Simulation summary

Measurements on Ba2ZrO4 (I4/mmm) find a volume of 17.16 Å³/atom (diffraction). According to r²SCAN, Ruddlesden-Popper Ba2ZrO4 (I4/mmm) has a mean atomic volume of 16.9 Å^3/atom.
In experiments on SiC (24-layer polytype, R3m), the volume is 10.37 Å³/atom (diffraction). According to GGA-PBE, 4H-SiC (P63mc) has a mean atomic volume of 10.5 Å^3/atom.
At the GGA-PBEsol level, ordered W0.5Mo0.5 (Cmmm) shows a mean atomic volume of 15.5 Å^3/atom.
In the lab, Sb2SeTe2 (R-3m) shows a volume of 30.32 Å³/atom (302 K, diffraction). At the PBE+D3(BJ) level, Sb2SeTe2 (R3m) shows a mean atomic volume of 29.4 Å^3/atom.
According to GGA-PBE, In3Sn (Fm-3m) has a mean atomic volume of 27.6 Å^3/atom.
According to GGA-PBEsol, YScB4 (Pmmm) has a mean atomic volume of 10.8 Å^3/atom.
Experiment gives Mg2Sn (Fm-3m) a volume of 25.80 Å³/atom (diffraction). At the r²SCAN level, antifluorite Mg2Sn (Fm-3m) shows a mean atomic volume of 25.8 Å^3/atom.
Experiment gives SiO2 (P6222) a volume of 13.23 Å³/atom (diffraction). According to SevenNet-l3i5 (machine-learned potential), SiO2 (P6_222) has a mean atomic volume of 14.0 Å^3/atom.
At the GGA-PBE level, CoNiCuPd (Pmm2) shows a mean atomic volume of 12.4 Å^3/atom.
At the r²SCAN level, CoNi3Si8 (Pmmm) shows a mean atomic volume of 12.7 Å^3/atom.
At the GFN1-xTB (tight binding) level, InGaAl6As8 (Imm2) shows a mean atomic volume of 22.0 Å^3/atom.
According to SevenNet-l3i5 (machine-learned potential), ordered Mn2RuSi0.5Ge0.5 (P-4m2) has a mean atomic volume of 12.5 Å^3/atom.
According to MACE-MPA-0+D3(BJ) (machine-learned potential), ordered Ba0.5Sr0.5HfO3 (Cmcm) has a mean atomic volume of 14.2 Å^3/atom.
According to PBE+D3(BJ), YTaSe3S3 (Pm) has a mean atomic volume of 21.2 Å^3/atom.
At the PET-OMAD-S (machine-learned potential) level, SiGe7 (P-43m) shows a mean atomic volume of 22.4 Å^3/atom.
According to rSCAN, Mg4Se3S (Pm-3m) has a mean atomic volume of 19.7 Å^3/atom.
According to GGA-PBEsol, ordered TiTa0.5Nb0.5Co6 (I4/mmm) has a mean atomic volume of 11.2 Å^3/atom.
According to MACE-MPA-0 (machine-learned potential), Ti2CN (R-3m) has a mean atomic volume of 9.8 Å^3/atom.
At the PET-OMat-S (machine-learned potential) level, MnVO4 (Cmmm) shows a mean atomic volume of 10.0 Å^3/atom.
In experiments on ZrO2 (P21/c), the volume is 11.70 Å³/atom (diffraction). At the rigid-ion Morse (force field) level, monoclinic ZrO2 (P2_1/c) shows a mean atomic volume of 11.8 Å^3/atom.
At the GGA-PBEsol level, RbAuO (I4/mmm) shows a mean atomic volume of 23.6 Å^3/atom.
When Na (Im-3m) is measured, the volume is 37.98 Å³/atom (78 K, diffraction). According to GGA-PBEsol, Na (Im-3m) has a mean atomic volume of 35.9 Å^3/atom.
When AlCu (C2/m) is measured, the volume is 14.03 Å³/atom (diffraction). At the GGA-PBE level, eta2-AlCu (C2/m) shows a mean atomic volume of 14.1 Å^3/atom.
According to GGA-PBE, ordered Cd0.6Hg0.2Mg0.2Te (Cm) has a mean atomic volume of 36.0 Å^3/atom.